DFT results

orthorhombic Pt$_6$VTa (space group Cmmm, orthorhombic), +0.8% biaxial strain in the (001) plane by HSE12s -> calculated band gap 0.00 eV
Ge7Si (space group R3m) by DFT-HSE06 -> calculated band gap 0.86 eV
monoclinic In$_2$C$_3$N$_6$ (space group C2/m, monoclinic), +3% uniaxial strain along [100], other dimensions held by DFT-HSE06 -> calculated band gap 2.17 eV
hexagonal CdMg$_2$O$_3$ (space group P-6m2, hexagonal) by DFT-r2SCAN -> calculated band gap 1.61 eV
monoclinic ThMgBr$_6$ (space group C2/m, monoclinic) by rVV10 -> calculated band gap 3.35 eV
tetragonal zircon BiVO4 (space group I41/amd), +4.5% uniaxial strain along [001] by WC -> calculated band gap 2.39 eV
stannite Cu2ZnSiTe4 (space group I-42m) by r2SCAN+D3(BJ) -> calculated band gap 0.49 eV; vs measured: band gap = 1.47 eV (stannite, 300 K, direct)
c-trihafnium tetranitride by DFT (LDA) -> calculated band gap 0.88 eV; vs measured: band gap = 1.8 eV (at an unstated temperature, by x-ray absorption and emission)
MgZnSe2 (space group P-4m2), +2.25% biaxial strain in the (001) plane, other dimensions held by DD-RSH-CAM -> calculated band gap 3.17 eV
trigonal ScAcSeO$_6$ (space group P312, trigonal) by DFT-HSE06 -> calculated band gap 4.00 eV
delafossite AgAlO2 (space group R-3m) by ωB97X -> calculated band gap 7.96 eV; vs measured: optical gap = 3.6 eV (powder, diffuse reflectance)
monoclinic InAlTe$_2$ (space group Cm, monoclinic) by DFT-HSE06 -> calculated band gap 0.00 eV
rhombohedral SnPb$_3$O$_6$ (space group R-3, rhombohedral) by DFT-HSE06 -> calculated band gap 1.67 eV
SrIn2I4 (space group C2/m) by rev-vdW-DF2 -> calculated band gap 2.32 eV
tetragonal PbZnP$_2$ (space group I-42d, tetragonal), on the lattice of ZnSnP2 by DFT-HSE06 -> calculated band gap 0.81 eV
orthorhombic Ge$_3$Si (space group Pmma, orthorhombic), -3% biaxial strain in the (010) plane by r2SCAN0 (remark: doubtful) -> calculated band gap 1.26 eV
rhombohedral InNaLi$_2$Cl$_6$ (space group R3, rhombohedral), -2.4% biaxial strain in the (10-10) plane, other dimensions held by evGW@r2SCAN -> calculated band gap 7.36 eV
HfZr2SiO8 (space group P-42m) by DFT-HSE06 -> calculated band gap 5.51 eV
CsCu4S3 (space group P4/mmm) by HISS -> calculated band gap 0.00 eV
trigonal Cd$_2$MgAs$_2$ (space group P-3m1, trigonal) by sX-LDA -> calculated band gap 0.20 eV
orthorhombic Mo$_3$Nb$_2$Hf (space group Cmmm, orthorhombic) by DFT-r2SCAN -> calculated band gap 0.00 eV
SrBiPO6 (space group P312) by r2SCAN+D3(BJ) -> calculated band gap 2.06 eV
rhombohedral NbLi$_3$S$_3$Te (space group R3m, rhombohedral), -1% biaxial strain in the (0001) plane by DFT-PBEsol -> calculated band gap 2.21 eV
trigonal CrSrF$_6$ (space group P312, trigonal), on the lattice of SrMoF6 by HISS -> calculated band gap 4.59 eV
SrVNO2 (space group P4mm) by DD-RSH-CAM -> calculated band gap 3.44 eV
tetragonal Pd$_5$ZnAs (space group P4/mmm, tetragonal) by PBEsol+SOC -> calculated band gap 0.00 eV
orthorhombic IrPtW$_2$ (space group Amm2, orthorhombic), on the lattice of W2PtAg by vdW-DF3-opt2 -> calculated band gap 0.00 eV
tetragonal Zr$_2$Ta (space group I4/mmm, tetragonal) by optB86b-vdW -> calculated band gap 0.00 eV
monoclinic Cd$_6$TeS$_4$Se (space group Cm, monoclinic) by AK13 -> calculated band gap 2.43 eV
rock-salt HfN (space group Fm-3m) by DFT-r2SCAN -> calculated band gap 0.00 eV; vs measured: band gap = 0 eV (a metal, no gap)
Ca4SrO5 (space group I4/m) by DD-r2SCANH -> calculated band gap 6.59 eV
monoclinic Rb$_4$Sn$_3$GeSb$_2$Bi$_2$ (space group Cm, monoclinic) by DFT-HSE06 -> calculated band gap 0.30 eV